Formula, Symmetry, System, Theory, Bulk modulus [GPa], experiment
4H-BaRuO₃, -, -, r²SCAN, 110, -
Ca1 Ir2 Si2, "I4/mmm, no. 139", spin-paired calculation, r²SCAN, 152, -
Fe4 Si7 Ta4, "I4/mmm, no. 139", -, r²SCAN, 207, -
Al1 Au2 Pr1, "Pnma, no. 62", -, r²SCAN, 94, -
Fe5 O16 P4, "P1̄, no. 2", -, r²SCAN+U, 74, -
VWC, P3m1, -, r²SCAN, 286, -
Ag3 Dy2 Rb1 Te5, "Cmcm, no. 63", -, r²SCAN+rVV10, 37, -
B1 C1 Ta2, "Pmmn, no. 59", -, r²SCAN, 314, -
Cr2 Se4 Ti1, "Cm, no. 8", -, r²SCAN, 67, -
chalcopyrite CuGaTe₂, -, spin-paired calculation, r²SCAN+rVV10, 58, "CuGaTe2 (chalcopyrite, I-42d): bulk modulus = 44 GPa"
Sc1 Sn2, "I4₁/amd, no. 141", -, r²SCAN, 69, -
Be1 S5 Zn4, "I4̄, no. 82", -, r²SCAN+rVV10, 85, -
Mn1 Sc1 Si1, "P6̄2m, no. 189", -, r²SCAN, 97, -
Ca2(O2)F2, C2/m, -, r²SCAN, 94, -
nickelphosphide (Ni₃P), -, -, r²SCAN, 221, "bulk modulus = 195 GPa (295 K, synchrotron XRD in a diamond anvil cell with neon)"
Cd3 Hg1 Te4, "I4̄2m, no. 121", -, r²SCAN+rVV10, 43, -
Mo2O3, R-3c, -, r²SCAN+U, 196, -
Ag2 Ge1 Mg1 O4, "Pc, no. 7", -, r²SCAN, 97, -
K3AlF6, Fm-3m, -, r²SCAN, 46, -
B2 Cr5 Ge1, "I4/mcm, no. 140", -, r²SCAN, 155, -
Cu1 Sb1 Te1, "Pbcn, no. 60", -, r²SCAN, 51, -
Ca1 Mg1 O7 Si2 Sr1, "P2₁, no. 4", -, r²SCAN, 93, -
Co1 Re3, "P6₃/mmc, no. 194", -, r²SCAN, 354, -
Cr1 In4, "Im3̄m, no. 229", -, r²SCAN, 51, -
Ca2 In8 Ir1, "P4/mmm, no. 123", -, r²SCAN, 57, -
C2 Co1 La1, "Amm2, no. 38", -, r²SCAN, 155, -